DFT results

ZrSnO3 (space group No. 148), neutral missing oxygen atom, 40-site supercell
functional: CAM-B3LYP
remark: doubtful
theoretical widest band gap in the vicinity of the Fermi level: 4.464 eV

PdGeS (space group No. 29)
functional: HSE12s
theoretical widest band gap in the vicinity of the Fermi level: 0.438 eV
theoretical E_LUMO − E_HOMO: 0.438 eV

strontium chromate (space group No. 88), vanadium-on-chromium substitution, 1 of 4 replaced
functional: vdW-DF2
theoretical widest band gap in the vicinity of the Fermi level: 2.322 eV
theoretical E_LUMO − E_HOMO: 0.046 eV
experiment: SrCrO4 (P21/c): optical gap 2.45 eV (taken as an indirect gap, at an unstated temperature, by optical absorption, on a single crystal)

Al6As5Sb (space group No. 115), tin-on-aluminum substitution (site 3 of 3), 1 of 12 replaced
functional: r2SCAN
theoretical widest band gap in the vicinity of the Fermi level: 1.029 eV
theoretical E_LUMO − E_HOMO: 0.000 eV

Ge2ZrTiO6 (space group No. 160), gallium-on-germanium substitution (site 2 of 2), 1 of 6 replaced
functional: HSE06
remark: doubtful: two programs disagree under PBEsol
theoretical widest band gap in the vicinity of the Fermi level: 1.543 eV
theoretical E_LUMO − E_HOMO: 1.543 eV
total magnetization of the cell: 1 Bohr magnetons
highest spin moment of any atom: 0.439 Bohr magnetons

stannite copper cadmium germanium selenide, molybdenum-on-germanium substitution, 1 of 5 replaced
functional: PBE0-1/3
theoretical widest band gap in the vicinity of the Fermi level: 2.412 eV
theoretical E_LUMO − E_HOMO: 2.412 eV
total magnetization of the cell: 2 Bohr magnetons
highest spin moment of any atom: 1.775 Bohr magnetons
experiment: undoped Cu2CdGeSe4 (I-42m): band gap 1.29 eV (300 K)

MgBeSi2As4 (space group I-4), Ga substituting for Si (site 2 of 2), 1 in 10
functional: HSE06
theoretical widest band gap in the vicinity of the Fermi level: 1.779 eV
theoretical E_LUMO − E_HOMO: 0.000 eV

TiSiC2 (space group No. 115), phosphorus-on-carbon substitution, 12.5% P doping
functional: HSE06
remark: doubtful: the cell isn't fully relaxed
theoretical widest band gap in the vicinity of the Fermi level: 0.370 eV
theoretical E_LUMO − E_HOMO: 0.370 eV
total magnetization of the cell: 1 Bohr magnetons
highest spin moment of any atom: 0.158 Bohr magnetons

Hg3Cd3SeTe5 (space group No. 8), sulfur-on-tellurium substitution (site 4 of 5), 20% S doping
functional: r2SCANh
theoretical widest band gap in the vicinity of the Fermi level: 0.525 eV
theoretical E_LUMO − E_HOMO: 0.525 eV

Ga4TeSeS2, neutral Ga vacancy (next to 1 Ga, 2 S and 1 Se) in a sheet, 32-atom cell
functional: PBEsol
theoretical widest band gap in the vicinity of the Fermi level: 1.467 eV
theoretical E_LUMO − E_HOMO: 0.000 eV

ZrHf2Ba3O9 (space group No. 164), neutral missing barium atom (site 2 of 2), 45-site supercell
functional: sX-LDA
remark: doubtful: the cells may be in different spin or electronic states, so their differences needn't come from the stated change
theoretical widest band gap in the vicinity of the Fermi level: 4.254 eV
highest spin moment of any atom: 0.333 Bohr magnetons

PtLa2N2 (space group No. 139)
functional: HSE06
theoretical widest band gap in the vicinity of the Fermi level: 0.248 eV
theoretical E_LUMO − E_HOMO: 0.248 eV

AgNCO (space group No. 11), arsenic-on-oxygen substitution, 1 of 8 replaced
functional: HSE06+D3(BJ)
theoretical widest band gap in the vicinity of the Fermi level: 1.018 eV
theoretical E_LUMO − E_HOMO: 0.630 eV
total magnetization of the cell: 1 Bohr magnetons
highest spin moment of any atom: 0.132 Bohr magnetons

Al2PN (space group No. 8), zinc-on-aluminum substitution (site 2 of 4), 16.7% Zn doping
functional: BLYP
theoretical widest band gap in the vicinity of the Fermi level: 1.228 eV
theoretical E_LUMO − E_HOMO: 0.000 eV

TlRbS (space group No. 12), neutral thallium-on-sulfur antisite, 36-site supercell
functional: HSE06
theoretical widest band gap in the vicinity of the Fermi level: 0.552 eV
theoretical E_LUMO − E_HOMO: 0.420 eV
total magnetization of the cell: 3 Bohr magnetons
highest spin moment of any atom: 0.576 Bohr magnetons

In5TlS6 (space group No. 11), cadmium-on-thallium substitution, 1 of 4 replaced
functional: PBEsol
theoretical widest band gap in the vicinity of the Fermi level: 0.997 eV
theoretical E_LUMO − E_HOMO: 0.000 eV

ErNaO2 (space group No. 166)
functional: r2SCAN
theoretical widest band gap in the vicinity of the Fermi level: 2.815 eV
theoretical E_LUMO − E_HOMO: 2.815 eV

ZnCuCsSe2 (space group No. 67)
functional: evGW@r2SCAN
theoretical widest band gap in the vicinity of the Fermi level: 3.553 eV
theoretical E_LUMO − E_HOMO: 3.553 eV

Mo2NaCs3O8 (space group No. 164), neutral missing oxygen atom (2-fold site), 28-site supercell
functional: DD-RSH-CAM
remark: doubtful
theoretical widest band gap in the vicinity of the Fermi level: 4.653 eV

tetragonal spinel GeCu2O4, cobalt-on-copper substitution, 1 of 8 replaced
functional: TPSSh
remark: not the ground state; doubtful
theoretical widest band gap in the vicinity of the Fermi level: 1.312 eV
theoretical E_LUMO − E_HOMO: 1.312 eV

zirconium germanate (space group No. 15)
functional: DD-RSH-CAM
theoretical widest band gap in the vicinity of the Fermi level: 6.993 eV
theoretical E_LUMO − E_HOMO: 6.993 eV

Zn2CdTe3 (space group No. 20), mercury-on-zinc substitution (site 2 of 2), 1 of 8 replaced
functional: GW (G₀W₀@PBEsol)
theoretical widest band gap in the vicinity of the Fermi level: 1.518 eV
theoretical E_LUMO − E_HOMO: 1.518 eV

InZn2PN4 (space group No. 31), mercury-on-zinc substitution, 1 of 8 replaced
functional: HSE06
theoretical widest band gap in the vicinity of the Fermi level: 2.404 eV
theoretical E_LUMO − E_HOMO: 2.404 eV

cotunnite hafnium oxide
functional: RS-DDH
theoretical widest band gap in the vicinity of the Fermi level: 5.223 eV
theoretical E_LUMO − E_HOMO: 5.223 eV
experiment: HfO2 (monoclinic, P21/c): band gap 5.8 eV

hexagonal yttrium indium oxide (space group No. 185), platinum-on-indium substitution, 1 of 6 replaced
functional: r2SCAN
remark: doubtful
theoretical widest band gap in the vicinity of the Fermi level: 1.276 eV
experiment: undoped YInO3 (P63cm): band gap 3.8 eV (powder, diffuse reflectance edge)

Cd8S3Se5 (space group No. 156), antimony-on-selenium substitution (site 2 of 5), 1 of 15 replaced
functional: DD-PBE0
remark: doubtful: differences from other cells or methods may come from unequal k-meshes, smearings or other settings
theoretical widest band gap in the vicinity of the Fermi level: 0.542 eV

weberite-type GaAg2MgF7, bromine-on-fluorine substitution (next to 1 Ga), 1 of 28 replaced
functional: DD-r2SCANH
theoretical widest band gap in the vicinity of the Fermi level: 5.939 eV
theoretical E_LUMO − E_HOMO: 5.939 eV

NaCuClI (space group P3m1), neutral Cl-on-I antisite, 36-atom cell
functional: HSE06
theoretical widest band gap in the vicinity of the Fermi level: 2.943 eV
theoretical E_LUMO − E_HOMO: 2.943 eV

Ga5AuTe8 (space group No. 5)
functional: HSEsol
theoretical widest band gap in the vicinity of the Fermi level: 0.542 eV
theoretical E_LUMO − E_HOMO: 0.542 eV

ZrAg3NaSe4 (space group No. 215)
functional: HSE06
theoretical widest band gap in the vicinity of the Fermi level: 2.164 eV
theoretical E_LUMO − E_HOMO: 2.164 eV

BiTlLiCs (space group No. 160), germanium-on-bismuth substitution, 1 of 8 replaced
functional: r2SCAN
theoretical widest band gap in the vicinity of the Fermi level: 0.492 eV
theoretical E_LUMO − E_HOMO: 0.000 eV

YFrO2 (space group No. 194), neutral oxygen self-interstitial, 32-site supercell
functional: RS-DDH
remark: doubtful
theoretical widest band gap in the vicinity of the Fermi level: 2.281 eV